{"compound": "Al2NiLi2O5", "space_group": "Cm", "method": "r²SCAN", "elastic shear modulus [GPa]": 124, "Young's modulus (Y) [GPa]": 301}
{"compound": "CdCN2", "space_group": "R-3m", "method": "r2SCAN+rVV10", "elastic shear modulus [GPa]": 21, "Young's modulus (Y) [GPa]": 59}
{"compound": "Ni2RbAsP", "space_group": "P4/nmm", "method": "r²SCAN", "elastic shear modulus [GPa]": 25, "Young's modulus (Y) [GPa]": 63}
{"compound": "Pt2GdSi2", "space_group": "P4/nmm", "method": "r²SCAN", "elastic shear modulus [GPa]": 45.3, "Young's modulus (Y) [GPa]": 124}
{"compound": "Ru7Sc4SiAs5", "space_group": "I4mm", "method": "r²SCAN", "elastic shear modulus [GPa]": 108, "Young's modulus (Y) [GPa]": 271}
{"compound": "Ir2CoGdB2", "space_group": "P6/mmm", "method": "r²SCAN", "elastic shear modulus [GPa]": 134, "Young's modulus (Y) [GPa]": 339}
{"compound": "Ti5Si3", "space_group": "P63/mcm", "measured": "shear modulus 96 GPa (single crystal, Hill average of elastic constants measured by resonance), Young's modulus 268 GPa (nanoindentation)", "method": "r²SCAN", "elastic shear modulus [GPa]": 101.9, "Young's modulus (Y) [GPa]": 249}
{"compound": "NpNa5O6", "space_group": "C2/m", "method": "r²SCAN", "elastic shear modulus [GPa]": 39, "Young's modulus (Y) [GPa]": 96}